First-principles data

According to HSE06 hybrid DFT, tetragonal Cs₄PtCl₂ (I4/mmm) has a calculated E_g of 2.56 eV. According to r2SCAN meta-GGA, tetragonal Ti₃Te (I4/mcm) has an E_f of -0.37 eV per atom. At the HSE06 hybrid DFT level, monoclinic Nb₂SeI₆ (C2/c) shows a calculated smallest direct gap of 1.44 eV. At the r2SCAN meta-GGA level, cubic VIrBe₂ (F-43m) shows an E_f of -0.44 eV per atom. According to HSE06 hybrid DFT, monoclinic Tl₂TiS₃ (P2₁/m) has a calculated smallest direct gap of 0.99 eV. According to r²SCAN+rVV10, B1 caesium bromide has an atomic volume of 47.2 Å³ per atom. At the r²SCAN+rVV10 level, tetragonal TaOCl₃ (P4₂/mnm) shows an atomic volume of 22.6 Å³ per atom. When CaF2 (Fm-3m) is measured, the volume is 13.58 Å³/atom (diffraction). According to HSE06 hybrid DFT, orthorhombic calcium difluoride (CaF₂) (Pnma) has an atomic volume of 12.6 Å³ per atom. At the r2SCAN meta-GGA level, tetragonal KNi₄S₄ (I4/m) (remark: the magnetic order is undecided) shows a magnetic moment per atom of 0.10 μ_B/atom. In the lab, Ag3Sb (phase not stated) shows a formation enthalpy of -0.0596 eV/atom (298 K). At the DFT (PBEsol) level, hexagonal Ag₃Sb (P6₃/mmc) shows an E_f of 0.02 eV per atom. At the r²SCAN+rVV10 level, cubic K₂GeBr₆ (Fm-3m) shows a bulk elastic modulus of 19 GPa. According to r2SCAN meta-GGA, hexagonal Zr₇Rh₃ (P6₃mc) has an atomic volume of 20.9 Å³ per atom.